| formula | symmetry | case | functional | remark | result | experimental value |
|---|---|---|---|---|---|---|
| L21 NbCo2Al | - | - | r2SCAN+rVV10 | - | electronic DOS in a window of about ±0.4 eV centered on the Fermi energy 0.245 states/eV per atom; electron spin polarization in an energy window around EF 89.87 %; maximum spin magnetic moment on a single atom 1.186 Bohr magnetons | ordered moment = 0.67 μB (for Co) |
| Fe3In4 | C2/m | - | HSE06 hybrid DFT | - | electronic DOS in a window of about ±0.4 eV centered on the Fermi energy 0.256 states/eV per atom; electron spin polarization in an energy window around EF -2.52 %; maximum spin magnetic moment on a single atom 2.983 Bohr magnetons | - |
| hafnium mononitride (HfN) | P63/mmc, hexagonal | O_N defect, on 1 of 16 sublattice sites | DFT (PBEsol) | - | electronic DOS in a window of about ±0.4 eV centered on the Fermi energy 0.205 states/eV per atom | - |
| PtNi3Si5 | P3m1 | In substituting for Si (site 5 of 5), 1 in 20 | optB88-vdW | - | electronic DOS in a window of about ±0.4 eV centered on the Fermi energy 0.305 states/eV per atom | - |
| Ca2Pd3Ag | R-3m, rhombohedral | Y_Ca defect, doped with 25% yttrium | DFT-LDA | - | electronic DOS in a window of about ±0.4 eV centered on the Fermi energy 0.419 states/eV per atom | - |
| SrIrRhO6 | P312, trigonal | H_i^× defect, 27 atoms per supercell | r2SCAN+rVV10 | - | electronic DOS in a window of about ±0.4 eV centered on the Fermi energy 0.389 states/eV per atom; electron spin polarization in an energy window around EF 8.20 %; total magnetic moment per cell 7.038 Bohr magnetons; maximum spin magnetic moment on a single atom 0.990 Bohr magnetons | - |
| Pd4CuGaAs | P4/mmm, tetragonal | Va_Ga^× defect, 28 atoms per supercell | r2SCAN+D3(BJ)-ATM | - | electronic DOS in a window of about ±0.4 eV centered on the Fermi energy 0.267 states/eV per atom | - |
| Ti2MnFe | Fm-3m, cubic | - | optPBE-vdW | - | electronic DOS in a window of about ±0.4 eV centered on the Fermi energy 0.871 states/eV per atom; electron spin polarization in an energy window around EF -21.92 %; maximum spin magnetic moment on a single atom 0.356 Bohr magnetons | - |
| trinickel silicide (Ni3Si) | Pm-3m, cubic | Au_Si defect, on 1 of 8 sublattice sites | MS0 | - | electronic DOS in a window of about ±0.4 eV centered on the Fermi energy 0.759 states/eV per atom | - |
| MgCu2O3 | Pmmn | Ag substituting for Cu, 1 in 16 | DFT (PBEsol) | - | electronic DOS in a window of about ±0.4 eV centered on the Fermi energy 0.345 states/eV per atom | - |
| Ta4Cr3WN4 | I4mm, tetragonal | - | HSE06 hybrid DFT | - | electronic DOS in a window of about ±0.4 eV centered on the Fermi energy 0.261 states/eV per atom; arithmetic mean of the Voigt and Reuss shear moduli 206.7 GPa; VRH Young's modulus 514.6 GPa; mixing energy relative to TaCrN and TaWN in the P4/nmm structure 3.810 meV/atom; Hill-averaged Poisson ratio 0.245; longitudinal wave velocity of the polycrystalline aggregate 6.667 km s⁻¹ | - |
| CaTa26C27 | Fm-3m, cubic | - | r2SCAN meta-GGA | - | electronic DOS in a window of about ±0.4 eV centered on the Fermi energy 0.280 states/eV per atom | - |
| Mg2ScNi9 | R-3m, rhombohedral | Li_Mg defect, on 1 of 6 sublattice sites | DFT (PBEsol) | - | electronic DOS in a window of about ±0.4 eV centered on the Fermi energy 1.062 states/eV per atom; electron spin polarization in an energy window around EF -7.73 %; total magnetic moment per cell 2.619 Bohr magnetons; maximum spin magnetic moment on a single atom 0.120 Bohr magnetons | - |
| MgAu14Cu | P4/mmm, tetragonal | Ag_Au defect (site 4 of 5), on 1 of 28 sublattice sites | DFT (PBEsol) | - | electronic DOS in a window of about ±0.4 eV centered on the Fermi energy 0.294 states/eV per atom | - |
| Zr4AgZn | P4/mmm, tetragonal | Zn_Zr^× defect (13-fold site), 24 atoms per supercell | DFT (PBEsol) | - | electronic DOS in a window of about ±0.4 eV centered on the Fermi energy 0.754 states/eV per atom | - |
| Ni5InP | P4/mmm, tetragonal | As_P defect, on 1 of 4 sublattice sites | r2SCAN+SOC | doubtful: the average over energy may be far from the value at the Fermi level itself, and can even change the other way | electronic DOS in a window of about ±0.4 eV centered on the Fermi energy 0.400 states/eV per atom | - |
| GdV6Sn6 | P6/mmm, hexagonal | Pb_Sn defect (6-fold site), on 1 of 18 sublattice sites | r2SCAN meta-GGA | - | electronic DOS in a window of about ±0.4 eV centered on the Fermi energy 0.567 states/eV per atom; electron spin polarization in an energy window around EF -4.74 %; total magnetic moment per cell 20.8 Bohr magnetons; maximum spin magnetic moment on a single atom 7.171 Bohr magnetons | - |
| Au5Ag4Zn4 | P-1 | neutral Au vacancy (next to 8 Au and 4 Zn), 26-atom cell | DFT (PBEsol) | - | electronic DOS in a window of about ±0.4 eV centered on the Fermi energy 0.309 states/eV per atom | - |
| Ca2Ag | P-62m | - | r2SCAN meta-GGA | - | electronic DOS in a window of about ±0.4 eV centered on the Fermi energy 0.670 states/eV per atom | - |
| NpIr2Si2 | P4/nmm | neutral Ir-on-Np antisite, 40-atom cell | PBEsol+SOC | not the ground state | electronic DOS in a window of about ±0.4 eV centered on the Fermi energy 1.260 states/eV per atom; total magnetic moment per cell 20.2 Bohr magnetons; maximum spin magnetic moment on a single atom 2.968 Bohr magnetons; largest magnitude of the atomic orbital moment μL 3.289 Bohr magnetons | - |
| TiRh4Zn2Al | P4/mmm, tetragonal | vanadium replacing Ti, on 1 of 4 sublattice sites | DFT (PBEsol) | - | electronic DOS in a window of about ±0.4 eV centered on the Fermi energy 0.271 states/eV per atom | - |
| InSb2 | P6/mmm | - | r2SCAN meta-GGA | - | electronic DOS in a window of about ±0.4 eV centered on the Fermi energy 0.503 states/eV per atom | - |
| La2Co5B4 | Fmmm | - | WC | - | electronic DOS in a window of about ±0.4 eV centered on the Fermi energy 0.492 states/eV per atom | - |
| YFeIn5 | P4/mmm | - | BEEF-vdW | - | electronic DOS in a window of about ±0.4 eV centered on the Fermi energy 0.480 states/eV per atom; maximum spin magnetic moment on a single atom 2.046 Bohr magnetons | - |